DFT results

HSE06+D3(BJ) predicts that In$_3$Te$_4$ (R-3m, No. 166) (+1.5% uniaxial strain along [1-100], other dimensions held) has a density of electronic states g(E) within roughly 0.2 eV on either side of the Fermi level of 0.175 states/eV per atom, a strain energy of 1.747 meV atom⁻¹ and a uniaxial tensile stress (negative in compression) of 1.215 GPa. HSE gives CoCu$_7$ (Fm-3m, No. 225) (remark: not the ground state) a C44 of 81.72 GPa, a maximum local spin moment of 2.050 μ_B, a Poisson's ratio from the Hill-averaged bulk and shear moduli of 0.306, a longitudinal acoustic velocity (polycrystalline average) of 4.847 km s⁻¹, a transverse acoustic velocity v$_T$ in polycrystalline form of 2.563 km s⁻¹ and a Θ$_D$ (elastic) of 371.4 K. vdW-DF3-opt1 gives PtZr2S3Te3 (Cm) (remark: doubtful: the gap is so narrow that the bands may be crossed or inverted) a theoretical direct band gap of 0.147 eV. GGA-PBEsol gives LuN$_2$OTa (Ima2, No. 46) a lowest Γ-point phonon frequency excluding acoustic modes (imaginary reported as negative) of 68.38 cm⁻¹, a mean clamped-ion dielectric constant of 10.12 and a long-wavelength index of refraction (isotropic average) of 3.180. GGA-PBEsol predicts that Al$_4$IrRh$_2$ (Cmmm, No. 65) (remark: without LO-TO splitting) has a highest optical phonon frequency at Γ of 377 cm⁻¹. GAM gives Ba$_4$PSi (P4/mmm, No. 123) a theoretical E$_g$ of 0.00 eV. rVV10 predicts that As$_2$SnTe$_4$ (R-3m, No. 166) has a heat of formation of -0.08 eV/atom. GGA-PBEsol predicts that Cu$_4$MgSc (F-43m, No. 216) has a lowest Γ-point phonon frequency excluding acoustic modes (imaginary reported as negative) of 117.1 cm⁻¹, an electron-phonon coupling constant λ of 0.262 and an electronic mean free path ℓ at room temperature of 9.512 nm. HSE gives SSeZn$_2$ (R3m, No. 160) a theoretical E$_g$ of 2.63 eV. BLYP+U+D3(BJ) predicts that Ag$_2$C$_3$CuN$_3$S$_2$Se (Cm, No. 8) (remark: doubtful: it includes the strain energy of another functional's geometry) has an enthalpy of mixing ΔH$_{mix}$ from the Cm end members CuAg$_2$C$_3$N$_3$S$_3$ and CuAg$_2$C$_3$N$_3$Se$_3$ of -0.630 meV atom⁻¹. vdW-DF-C09 predicts that Ca$_2$La$_2$Ru (P4/mmm, No. 123) has a lowest Γ-point phonon frequency excluding acoustic modes (imaginary reported as negative) of 28.45 cm⁻¹. HSEsol predicts that Mg$_2$Pd$_3$Sb (P-3m1, No. 164) (+2.4% biaxial strain in the (0001) plane, other dimensions held) (remark: doubtful) has a strain energy of 15.58 meV atom⁻¹. GGA-PBEsol gives gallium sesquioxide (Pnma, No. 62) a mean clamped-ion dielectric constant of 3.838 and a long-wavelength index of refraction (isotropic average) of 1.959. Measurements on Ga2O3 (β, C2/m) find an electronic permittivity of 3.57 and a refractive index of 1.89. r²SCAN predicts that CsCl-type HgLu has a cell volume per atom of 23.8 Å³ per atom. In experiments on HgLu (Pm-3m), the volume is 23.46 Å³/atom (diffraction). r²SCAN predicts that Cl$_2$SiSr$_3$ (Immm, No. 71) has a cell volume per atom of 31.3 Å³ per atom. HSE predicts that NiSiTa (F-43m, No. 216) (-1% biaxial strain in the (001) plane) has a cell volume per atom of 14.7 Å³ per atom.